First-principles data

## Ti3MoNi2 (P4/mmm, No. 123)
DFT (r2SCAN) results
density: 6.971 g/cm³
mean distance to the nearest neighbour: 2.620 Å
lattice constant a: 3.108 Å
lattice constant c: 8.800 Å
mean distance from the Ni site to its 14 nearest neighbours: 2.804 Å

## Sr2Bi2O7 (Imma, No. 74), -0.8% uniaxial strain along [001]
CHGNet 0.3.0 (machine-learned potential) results
remark: without LO-TO splitting
top optical phonon: 579 cm⁻¹

## K2CaZn2Te4 (C2/m, No. 12)
MACE-MPA-0 (machine-learned potential) results
energy of formation: -0.97 eV per atom

## Na2YScSe2S2 (P2/m, No. 10)
hybrid DFT (HSE06) results
bulk modulus: 47 GPa

## CdHfN2 (R-3m), -1.6% biaxial strain in the (0001) plane
DFT (LDA) results
volume: 11.9 Å³ per atom

## NdInOSe2 (P4/nmm), at 4.5 GPa
PBEsol+SOC results
density of states within about 0.2 eV of the Fermi level: 1.188 states/eV per atom
largest spin moment on one atom: 2.715 μB
largest orbital moment on one atom, in size: 2.092 μB

## Al6MoWCo4 (I4/mmm, No. 139), on the lattice of Ti6MoWCo4
DFT (r2SCAN) results
lowest optical phonon at the zone centre (negative if imaginary): -104.8 cm⁻¹

## barium monoxide (P63/mmc, No. 194), at 6 GPa
DFT (PBEsol) results
volume: 22.5 Å³ per atom

## BSiPN4 (R3, No. 146)
MS0 results
energy of formation: -0.93 eV per atom

## Cd4SSe2Te (R3m, No. 160)
DFT (PBEsol) results
volume: 28.6 Å³ per atom

## ZrW2O8 (C2/m)
DD-RSH-CAM results
computed smallest direct gap: 6.555 eV
experiment: ZrW2O8 (P213): band gap = 4.0 eV (powder)

## In2CuGa3O6 (C2/m, No. 12), -1.5% biaxial strain in the (001) plane
DFT (PBEsol) results
lowest optical phonon at the zone centre (negative if imaginary): 41.64 cm⁻¹

## MgIn2PbCl6 (R3, No. 146)
PET-MAD-S 1.6 (machine-learned potential) results
lowest optical phonon at the zone centre (negative if imaginary): 23.14 cm⁻¹

## Sn2HfGeN4 (Cm, No. 8)
DFT (PBEsol) results
mean electron mass: 0.49 electron masses

## NaLiAg2HfS4 (P-42m, No. 111)
r2SCAN+D3(BJ) results
volume: 24.1 Å³ per atom

## Zr2Ta2Cu (I4/mmm, No. 139)
TM results
density of states within about 0.2 eV of the Fermi level: 1.156 states/eV per atom

## ferroelectric lithium tantalate (R3c, No. 161), at 15 GPa
optPBE-vdW results
volume: 9.8 Å³ per atom
experiment: LiTaO3 (R3c) at ambient pressure: volume = 10.57 Å³/atom (293 K, diffraction)

## GeSe2 (P41212)
DFT (r2SCAN) results
volume: 27.9 Å³ per atom

## MgAgAl4 (C2/m), +1.6% biaxial strain in the (001) plane
DFT (r2SCAN) results
density of states within about 0.2 eV of the Fermi level: 0.348 states/eV per atom
mean in-plane stress, positive in tension: 1.343 GPa

## Hf2GeN (P63/mmc, No. 194), +2.4% biaxial strain in the (0001) plane
hybrid DFT (HSE06) results
density of states within about 0.2 eV of the Fermi level: 0.351 states/eV per atom
mean in-plane stress, positive in tension: 5.640 GPa

## SrPdP (I41md, No. 109)
DFT (PBEsol) results
remark: without LO-TO splitting
top optical phonon: 314 cm⁻¹

## PbZn3Se2Te2 (Pm, No. 6)
DD-r2SCANH results
computed band gap: 1.96 eV

## FeRh3Al2 (P4/mmm, No. 123)
hybrid DFT (HSE06) results
elastic constant C13: 164.8 GPa
elastic constant C33: 330.5 GPa
elastic constant C44: 120.0 GPa
largest spin moment on one atom: 3.718 μB
Poisson's ratio (Hill average): 0.303
longitudinal speed of sound in a polycrystal: 6.288 km/s

## ZrNbAl4 (P6/mmm, No. 191)
DFT (r2SCAN) results
density of states within about 0.4 eV of the Fermi level: 0.706 states/eV per atom
highest zone-centre vibration of the computed cell: 405.0 cm⁻¹